Simulation summary

compound & symmetry & lab value & theory & elastic stiffness coefficient c33 [GPa] & elastic stiffness coefficient c44 [GPa] & elastic stiffness coefficient c66 [GPa] \\
\hline
bcc sodium & - & C44 4.31 GPa (single crystal, 300 K) & r²SCAN+D4 & 8.8 & 6.4 & 6.4 \\
fluorite CdF2 & Fm-3m & C44 21.7 GPa (fluorite, single crystal, 300 K, ultrasonic) & revPBE & 150 & 11.8 & 11.8 \\
2H-tin disulfide & P-3m1 & C33 39 GPa (2H (also labelled 1T), trigonal berndtite, single crystal, 295 K, rho*v_L^2 from time-domain Brillouin scattering velocity) & r²SCANh & 12.1 & 4.5 & 47.7 \\
rhombohedral Sb & R-3m & C33 42.73 GPa (single crystal, 298 K), C44 39.5 GPa (single crystal, 298 K), C66 34.2 GPa (single crystal, 298 K) & PBE & 35.4 & 28.0 & 33.2 \\
O'3-sodium nickel oxide & C2/m & - & HSEsol & 233 & 73.7 & 101 \\
rhodochrosite (manganese carbonate) & R-3c & C33 133 GPa (Brillouin scattering), C44 44.5 GPa (Brillouin scattering), C66 66 GPa (Brillouin scattering) & revTPSS & 114 & 38.5 & 56.8 \\
orthorhombic perovskite calcium zirconate & - & - & PBE0 & 275 & 87.0 & 97.7 \\
ETO & Pm-3m & C44 116.3 GPa (cubic perovskite, single crystal, 288 K, resonant ultrasound spectroscopy) & vdW-DF-cx & 361 & 96.6 & 96.6 \\
γ-tin nitride & - & - & BLYP & 215 & 117 & 117 \\
beta-gallium(III) oxide & - & - & revPBE & 297 & 37.9 & 87.3 \\
Ti2CS MAX phase & - & - & rev-vdW-DF2 & 365 & 169 & 121 \\
diamond cubic Si & Fd-3m & C33 166.1 GPa (single crystal, sample axes, axes 1 and 2 not cube axes, laser ultrasonics group velocity), C44 80 GPa (single crystal, 300 K) & LAK & 175 & 88.6 & 88.6 \\
Ta & Im-3m & C44 82.5 GPa (at 25 °C, by ultrasonic pulse superposition, on a single crystal) & r²SCAN+D4 & 278 & 77.4 & 77.4 \\
EuIrGe3 & I4mm & - & r²SCAN & 175 & 43.1 & 45.4 \\
hcp Sc & P63/mmc & C33 107 GPa (hcp, 300 K), C44 27.7 GPa (α, hcp, 300 K), C66 29.8 GPa (hcp, 300 K) & PBE & 102 & 29.8 & 31.5 \\
cubic perovskite KTO & - & C44 99 GPa (cubic perovskite, single crystal, Brillouin scattering) & PBE0 & 468 & 110 & 110 \\